vdW-DF-cx run on half-Heusler CoTiSb finished: formation energy = -0.7 eV/atom
BEEF-vdW run on GaTiCo2 (No. 225) finished: volume = 13 Å³/atom [experiment: volume = 12.50 Å³/atom (diffraction)]
r2SCAN+rVV10 run on sillenite-type Bi12SiO20 finished: lattice constant a = 10.070 Å [experiment: a = 10.104 Å (diffraction)]
r2SCAN+D4 run on zircon-type VLuO4 (remark: the highest polar mode's) finished: TO phonon at Γ = 833 cm⁻¹
HSEsol run on Sn2Pd (No. 142) finished: formation energy = -0.5 eV/atom [experiment: formation enthalpy = -150 kJ/mol (at 300 K, by direct drop calorimetry)]
revPBE+D3 run on alpha-Bi2Mg3 finished: isotropic shear modulus = 19.9 GPa, isotropic Young's modulus = 51.7 GPa, isotropic Poisson's ratio = 0.302, elastic constant C11 = 69.1 GPa, elastic constant C12 = 38.3 GPa, elastic constant C13 = 24.0 GPa [experiment: shear modulus = 13.4 GPa (resonant ultrasound spectroscopy), Young's modulus = 36 GPa (by resonant ultrasound spectroscopy)]
r2SCAN+D4 run on Mg2Si (Fm-3m) finished: static dielectric constant = 19 [experiment: static permittivity = 20]
r2SCAN+rVV10 run on matlockite-type BaClF finished: longitudinal speed of sound = 4.14 km/s, transverse speed of sound = 2.18 km/s, Debye temperature = 255 K
G0W0 from PBE run on tetragonal BiOCl (P4/nmm), on the r2SCAN+rVV10 structure finished: computed least direct gap = 4.13 eV [experiment: smallest direct gap = 3.5 eV (298 K, optical absorption)]
DFT (PBE) run on Ni3Sn-type InSc3 finished: spin moment of Sc = 0.34 μB [experiment: ordered moment = 0.045 μB (for Sc, zero-field magnetization extrapolated to T = 0)]
PBE+D3 run on wurtzite CdSe finished: highest phonon at Γ with LO-TO splitting = 200 cm⁻¹ [experiment: zone-centre LO phonon = 213.9 cm⁻¹ (wurtzite, E1, Raman)]
LAK run on manganosite (MnO) (remark: in its own antiferromagnetic order) finished: magnetic moment = 0.0 μB/atom
PBE0 run on B1 SrTe finished: computed least direct gap = 3.96 eV [experiment: smallest direct gap = 3.6 eV (optical spectroscopy)]
OFR2 run on W5Si3-type V5Si3 finished: volume = 13 Å³/atom [experiment: volume = 13.21 Å³/atom (diffraction)]
r2SCANh run on MnGeO3 (No. 61) finished: volume = 12 Å³/atom [experiment: volume = 12.20 Å³/atom (diffraction)]
HSEsol run on Mo finished: bulk modulus = 303 GPa [experiment: bulk modulus = 273 GPa (bcc, 298 K)]
vdW-DF3-opt2 run on NbCuK2S4 (No. 70) finished: lattice constant a = 5.533 Å, lattice constant b = 12.894 Å, lattice constant c = 22.698 Å [experiment: a = 5.585, b = 13.132, c = 23.126 Å (diffraction, on the paper's own axes)]
DFT (PBEsol) run on V (No. 229) finished: isotropic shear modulus = 36.0 GPa, isotropic Young's modulus = 102 GPa, isotropic Poisson's ratio = 0.414, elastic constant C11 = 294 GPa, elastic constant C12 = 150 GPa, elastic constant C13 = 150 GPa [experiment: shear modulus = 47 GPa (300 K), Young's modulus = 130 GPa (293 K), Poisson's ratio = 0.365 (bcc), C11 = 228 GPa (single crystal, 300 K), C12 = 120 GPa (298 K, ultrasonic pulse superposition)]
vdW-DF-cx run on scheelite-type MoCaO4 finished: formation energy = -2.6 eV/atom [experiment: formation enthalpy = -1546.8 kJ/mol (298 K)]
DFT-LDA run on marcasite FeTe2 (Pnnm) finished: lattice constant a = 5.135 Å, lattice constant b = 6.114 Å, lattice constant c = 3.804 Å [experiment: a = 5.26 Å (ε, oP6, on the paper's own axes)]
DFT (PBEsol) run on stannite SnZnCu2Se4 finished: volume = 23 Å³/atom [experiment: volume = 22.93 Å³/atom (diffraction)]
DD-r2SCANH run on rock salt LaP (No. 225), structure from r2SCAN relaxation (remark: without spin–orbit coupling, which may invert its bands) finished: computed band gap = 0.3 eV
SCAN run on Mn2SrAs2 (No. 164) (remark: in its own antiferromagnetic order) finished: magnetic moment = 0.0 μB/atom
rVV10 run on Al2Os (No. 139) finished: formation energy = -0.5 eV/atom